compound & space group & system & functional & volume [Å^3/atom] & expt. \\
\hline
SnGeSi8 & R3m & -0.75% biaxial strain in the (0001) plane & PET-OMAD-S (machine-learned potential) & 21.3 & - \\
NbTaO5 & #12 & - & SevenNet-l3i5 (machine-learned potential) & 14.3 & - \\
Sn3HfO8 & #10 & biaxial ε∥ = +2.4%, (001) plane & DFT (PBEsol) & 12.5 & - \\
hcp Au & P63/mmc & - & DFT-LDA & 16.6 & volume = 17.77 Å³/atom (diffraction) \\
elpasolite (dipotassium sodium aluminum hexafluoride) & - & - & DFT-LDA & 12.3 & volume = 13.36 Å³/atom (diffraction) \\
Y2PCl3 & #123 & - & DFT (PBE) & 27.3 & - \\
2H-carborundum & #186 & biaxial ε∥ = -1%, (11-20) plane & MEAM (force field) & 10.2 & unstrained SiC (P63mc): volume = 10.34 Å³/atom (diffraction) \\
fcc copper & - & - & DFT (PBEsol) & 11.3 & volume = 11.81 Å³/atom (diffraction) \\
TiSi (titanium monosilicide) & #65 & biaxial ε∥ = -0.5%, (010) plane & MACE-MPA-0 (machine-learned potential) & 14.4 & - \\
wurtzite MgTe & P63mc & - & DFT (PBE) & 34.5 & volume = 33.00 Å³/atom (diffraction) \\
MoTi & #65 & - & SevenNet-0 (machine-learned potential) & 16.1 & - \\
ordered In0.25Al0.75As & #38 & - & PET-OMat-S+D3(BJ) (machine-learned potential) & 24.1 & - \\
h-Al2Ti & - & uniaxial strain ∥ [100]: -2.4% & MEAM (force field) & 16.4 & unstrained Al2Ti (Cmmm): volume = 16.09 Å³/atom (diffraction) \\
K2PtC2 & P-3m1 & +1% uniaxial strain along [11-20] & PET-OMat-S (machine-learned potential) & 24.7 & - \\
SnSi2 & #139 & - & r2SCAN meta-GGA & 19.9 & - \\
cubic lanthanum aluminium oxide & - & uniaxial strain ∥ [110]: +2% & PET-OMAD-S (machine-learned potential) & 11.1 & unstrained LaAlO3 (Pm-3m): volume = 11.08 Å³/atom (diffraction) \\
ordered Si0.375Ge0.625 & #6 & biaxial ε∥ = +2%, (010) plane & GFN1-xTB (tight binding) & 24.0 & - \\
Si8C7Ge & #6 & - & DFT (PBE) & 11.5 & - \\
In9NiCoK & #187 & - & DFT (PBE) & 24.7 & - \\
TlYS2 & R-3m & - & r2SCAN meta-GGA & 26.2 & - \\
ordered Si0.5Ge2.5N4 & #6 & biaxial ε∥ = -0.8%, (001) plane & SevenNet-l3i5+D3(BJ) (machine-learned potential) & 12.0 & - \\
HfNbTa2Si2 & Amm2 & at 6 GPa & r2SCAN meta-GGA & 16.4 & - \\
Ge3C & #160 & - & DFT-LDA & 16.3 & - \\
InGaSb2 & P3m1 & +1% biaxial strain in the (0001) plane & PET-OMat-S+D3(BJ) (machine-learned potential) & 32.4 & - \\
Al5ScN6 & #12 & uniaxial strain ∥ [010]: +1% & PET-OMat-S+D3(BJ) (machine-learned potential) & 8.8 & - \\
Au7Pd & #65 & uniaxial strain ∥ [100]: -2% & WC & 17.0 & - \\
Ni3Fe2Mn & #47 & - & MACE-MPA-0 (machine-learned potential) & 11.5 & - \\
SnSe (stannous selenide) & #63 & uniaxial strain ∥ [100]: -0.5% & rVV10 & 28.1 & unstrained SnSe (Fm-3m): volume = 27.27 Å³/atom (diffraction) \\
CaF2-type nickel disilicide & - & under 12 GPa & DFT (PBE) & 12.5 & NiSi2 (Fm-3m) at ambient pressure: volume = 13.17 Å³/atom (diffraction) \\
ordered Cd0.5Hg0.5Te & #123 & - & r2SCAN+rVV10 & 27.8 & - \\
WHfO5 & #107 & under 8 GPa & PET-OMAD-S (machine-learned potential) & 18.0 & - \\
CdVLu & #42 & - & DFT (PBEsol) & 20.4 & - \\